First-principles data

## CdZn3S4 in P-43m
SevenNet-0 (machine-learned potential) results
bulk elastic modulus: 66 GPa

## CdZn3O4 in P3m1
MACE-MPA-0 (machine-learned potential) results
V/N: 13.5 Å³ per atom

## In3GaTe2S2 in P3m1, -0.75% biaxial strain in the (0001) plane
r2SCAN results
average electron effective mass: 0.15 mₑ

## Ni2B in I4/mcm, +2% (110) biaxial strain, out-of-plane dimension fixed
PBE results
mean nearest-neighbour distance: 2.153 Å
distance from boron to the closest atom in its first coordination shell: 2.144 Å
longest B bond length in the first coordination shell: 2.175 Å

## MnHfSi in P63/mmc
WC results
remark: doubtful
ΔE_f: -0.46 eV/atom

## TiNiSi4 in Amm2, at a pressure of 2.5 GPa
r2SCAN results
longest Ni bond length in the first coordination shell: 2.698 Å
volumetric strain: -2.062 %

## zircon-type ScPO4, -1.5% uniaxial deformation along [110]
PBEsol results
lowest zone-center optical phonon frequency (negative if imaginary): 117.1 1/cm
mean high-frequency relative permittivity: 3.848
directionally averaged long-wavelength refractive index: 1.962

## monoclinic CuF2 in P21/c, -3% uniaxial strain along [001]
PBE results
remark: not the ground state; doubtful
net magnetic moment μ: 0.33 μB per atom

## Pt2GeSi in P4/mmm, at 8 GPa
PBEsol+SOC results
density of states N(E) averaged over approximately E_F ± 0.2 eV: 0.485 states/eV per atom
average Fermi velocity: 6.302 10⁵ m/s

## Zr2NbCN2 in Imm2
optB88-vdW results
V/N: 12.1 Å³ per atom

## ReMoO6 in P4/mmm, at a pressure of 2.5 GPa
PBE+U results
V/N: 13.6 Å³ per atom

## Ca2ZrTiO6 in P4/mmm
MACE-MPA-0 (machine-learned potential) results
Voigt–Reuss–Hill shear modulus: 85.80 GPa
E_VRH: 220.1 GPa
elastic stiffness c11: 280.6 GPa
elastic stiffness c12: 139.9 GPa
elastic stiffness c13: 89.26 GPa
elastic stiffness c33: 322.9 GPa

## Ag4S3 in R-3m
PBEsol results
V/N: 18.0 Å³ per atom

## SnSSe, 2D sheet
MS2 results
remark: doubtful
average electron effective mass: 0.35 mₑ

## ScGa2AlN4 in P3m1, at a pressure of 8 GPa
GW (G₀W₀@PBE) results
computed minimum direct energy gap: 3.766 eV

## Li2NiTi3O8 in R3
PBE+U results
V/N: 10.8 Å³ per atom

## Hg2STe in P3m1
PBEsol results
ΔE_f: -0.11 eV/atom

## willemite-II Si3N4
PBEsol results
computed minimum direct energy gap: 4.138 eV
experiment: Si3N4 (c (cubic), Fd-3m): band gap = 4.8 eV

## LiFeS2O8 in C2/m, at a pressure of 4 GPa
PBE+U results
largest single-site spin moment (m_max): 4.252 Bohr magnetons
experiment: LiFeS2O8 (P21/c) at ambient pressure: ordered moment = 4.33 μB (for Fe, 1.85 K, neutron powder diffraction)

## Co3Ni in P-6m2
WC results
net magnetic moment μ: 1.37 μB per atom

## PdPt3Si4 in Pm
PET-OMat-S (machine-learned potential) results
remark: without LO-TO splitting
highest-frequency Γ mode without LO–TO splitting: 401 1/cm

## AlB3N3P in P3m1
r2SCAN results
density of states N(E) averaged over approximately E_F ± 0.2 eV: 0.089 states/eV per atom

## Pb3Si in P3m1
PET-MAD-S 1.6 (machine-learned potential) results
remark: without LO-TO splitting
highest-frequency Γ mode without LO–TO splitting: 282 1/cm

## Fe2Co2Mn in I4mm
LDA results
ΔE_f: -0.05 eV/atom